According to PET-OMAD-S (machine-learned potential), rhombohedral KNbO3 [R3m] has a θ_D from the mean sound velocity of 432.7 K.
At the DFT-PBEsol level, CuAu-ordered GaAlN2 [P-4m2] shows an atomic volume of 10.9 A^3/atom.
At the DFT-r2SCAN level, fluorite-type LaH2 ((001) biaxial strain, ε = +1%) shows a D(E) averaged from about 0.2 eV below to about 0.2 eV above E_F of 0.307 states/eV per atom, a mean magnitude of the group velocity on the Fermi surface of 5.300 10⁵ m/s, a Drude ħω_p (rms average over x, y and z) of 3.944 eV, an in-plane Drude plasma frequency of 3.904 eV, a Drude plasma energy ħω_p along the c axis of 4.023 eV and a ρ_0λ averaged over transport directions of 17.46 10⁻¹⁶ Ω m². Experiment gives LaH2 (Fm-3m) a plasma energy of 3.88 eV (film, ellipsometry).
According to RPBE, D022 Al3V (ε_biax = +3% in the (001) plane, all other strains zero) (remark: doubtful) has a D(E) averaged from about 0.2 eV below to about 0.2 eV above E_F of 0.221 states/eV per atom.